First-principles data

When Au2 Ge2 Sr1 (I4/mmm) is measured, the volume is 21.05 Å³/atom (diffraction).
Q: What does r²SCAN give for Au2 Ge2 Sr1 (space group I4/mmm)?
A: The V/N is 22 A^3/atom.

When Sn (I41/amd) is measured, the volume is 27.06 Å³/atom (298 K, diffraction).
Q: What does GFN1-xTB (tight binding) give for hexagonal diamond Sn (space group P63/mmc)?
A: The V/N is 35 A^3/atom.

Q: What does WC give for Al1 As1 Cd1 S1 (space group R3m) (using the CdGaAsS cell parameters)?
A: The lowest optical-branch frequency at the BZ center (negative for an imaginary mode) is 54.68 cm⁻¹.

Measurements on MnNi (P4/mmm) find a volume of 11.89 Å³/atom (diffraction).
Q: What does GGA-PBEsol give for L10 MnNi (remark: doubtful: it relaxed to a cell whose proportions differ from the given one's by over 8%)?
A: The V/N is 11 A^3/atom.

Q: What does HISS give for ordered Mo$_{0.5}$W$_{1.5}$Nb (space group P4/mmm)?
A: The electronic DOS in a window of about ±0.2 eV centered on the Fermi energy is 0.378 states/eV per atom, the G$_{H}$ is 106.3 GPa, the polycrystalline Young's modulus (Hill) is 283.6 GPa, the stiffness matrix element C11 is 489.2 GPa, the stiffness matrix element C12 is 194.4 GPa and the stiffness matrix element C13 is 174.7 GPa.

Q: What does r²SCAN+D3(BJ)-ATM give for stannite Ag$_{2}$ZnSiS$_{4}$?
A: The lowest optical-branch frequency at the BZ center (negative for an imaginary mode) is 47.19 cm⁻¹, the ⟨ε$_{∞}$⟩ is 5.915 and the directionally averaged long-wavelength refractive index is 2.432.

Q: What does HISS give for Br2 Cl2 Mg1 Rb2 (space group I4/mmm)?
A: The stiffness matrix element C13 is 10.36 GPa, the stiffness matrix element C33 is 33.95 GPa, the stiffness matrix element C44 is 5.97 GPa, the ν (Hill average) is 0.285, the polycrystalline longitudinal sound velocity is 3.218 km/s and the transverse acoustic velocity v$_{T}$ in polycrystalline form is 1.764 km/s.

Q: What does PET-OMat-S (machine-learned potential) give for Cu2 Ge1 Hg1 S3 Te1 (space group Cm)?
A: The G$_{H}$ is 23.79 GPa, the polycrystalline Young's modulus (Hill) is 62.74 GPa, the highest phonon frequency at q = 0 for the cell used in the calculation is 329.2 cm⁻¹, the ν (Hill average) is 0.319, the polycrystalline longitudinal sound velocity is 3.939 km/s and the transverse acoustic velocity v$_{T}$ in polycrystalline form is 2.031 km/s.